Computed values

compound	space group	system	theory	remark	volume [Å³/atom]	lab value
Ca₆CTeCl₆	P4/mmm, #123	-	r2SCAN+rVV10	-	26.2	-
Mg₂ZnSnO₄	C2/m, #12	-	LDA	doubtful: it relaxed to a cell whose proportions differ from the given one's by over 8%	11.0	-
Ba₃CaTe₂Se₂	Cmmm, #65	-	r2SCAN	-	38.0	-
GaAl₄As₂Sb₃	I4̄m2, #119	(001) in-plane biaxial strain of -0.5%	r2SCAN+D4	-	26.3	-
TiRhCoCu	F4̄3m, #216	-	MACE-MPA-0 (machine-learned potential)	-	13.1	-
Sc₄P₃S	Cmmm, #65	(100) in-plane biaxial strain of +1.6%	SevenNet-0 (machine-learned potential)	-	19.0	-
ZrNbV₄	Cm, #8	-	r2SCAN	-	15.7	-
cubic SrSnO3	Pm-3m	-1.5% biaxial strain in the (111) plane	AM05	-	13.2	unstrained SrSnO3 (Pnma): volume 13.13 Å³/atom (diffraction)
Cr₃FeCo₄	I4/mmm, #139	(001) in-plane biaxial strain of -3%	MEAM (force field)	-	11.2	-
PbSnZn₂Se₄	R3m, #160	-	r2SCAN	-	23.3	-
AuZnGa2	Cmcm	-	PBEsol	-	17.1	-
Ir₂PdSi₂	P4/mbm, #127	-	r2SCAN	-	13.7	-